First-principles data

PET-OMat-S (machine-learned potential) run on YCr2Ge2 (I4/mmm) (remark: without LO-TO splitting) finished: highest zone-center phonon frequency = 293 cm-1
SevenNet-0 (machine-learned potential) run on VCrRh10 intermetallic (Imm2) (remark: without LO-TO splitting) finished: highest zone-center phonon frequency = 222 cm-1
SevenNet-l3i5 (machine-learned potential) run on Mn3CuAl4 intermetallic (Pmmm) (remark: without LO-TO splitting) finished: highest zone-center phonon frequency = 369 cm-1
SevenNet-0 (machine-learned potential) run on AlGaIn6N6P2 (Cm) (remark: without LO-TO splitting) finished: highest zone-center phonon frequency = 525 cm-1
HSE06+D3(BJ) run on C6H8N2O2 (P21/c), external pressure of 2 GPa (remark: without LO-TO splitting) finished: highest zone-center phonon frequency = 3219 cm-1
PBEsol run on WMoS3Se, sheet, -2% uniaxial strain in its plane, at right angles to a shortest lattice vector (remark: without LO-TO splitting) finished: highest zone-center phonon frequency = 447 cm-1
PET-OMAD-S (machine-learned potential) run on silver magnesium sulfide (Ag2MgS2) (P21/c) (remark: without LO-TO splitting) finished: highest zone-center phonon frequency = 361 cm-1
PET-OMat-S (machine-learned potential) run on CuAg5 intermetallic (Cmmm) (remark: without LO-TO splitting) finished: highest zone-center phonon frequency = 165 cm-1
PET-OMAD-S (machine-learned potential) run on TiPt3Ag2 (Cmmm) (remark: without LO-TO splitting) finished: highest zone-center phonon frequency = 235 cm-1
PET-OMat-S (machine-learned potential) run on ordered CdS0.75Te0.25 (C2/m) (remark: without LO-TO splitting) finished: highest zone-center phonon frequency = 225 cm-1
MACE-MPA-0 (machine-learned potential) run on MgGaF5 (C2/c) (remark: without LO-TO splitting) finished: highest zone-center phonon frequency = 593 cm-1
PET-OMat-S+D3(BJ) (machine-learned potential) run on C10H12N2 (P-1) (remark: doubtful: it relaxed to a cell whose proportions differ from the given one's by over 8%; without LO-TO splitting) finished: highest zone-center phonon frequency = 3201 cm-1
HSE06+D3(BJ) run on C12H12CrO6 (R3), at 1.5 GPa (remark: without LO-TO splitting) finished: highest zone-center phonon frequency = 3365 cm-1
rVV10 run on gray arsenic, +1% uniaxial strain parallel to [1-100] (remark: without LO-TO splitting) finished: highest zone-center phonon frequency = 242 cm-1; vs expt.: As (R-3m): highest zone-centre phonon = 256 cm⁻¹ (at room temperature, by Raman spectroscopy, on a single crystal)
PBEsol run on Rb2Pb3Te5 (C2/m) (remark: without LO-TO splitting) finished: highest zone-center phonon frequency = 134 cm-1
PET-OMat-S (machine-learned potential) run on TiFeNiZn intermetallic (F-43m) (remark: without LO-TO splitting) finished: highest zone-center phonon frequency = 253 cm-1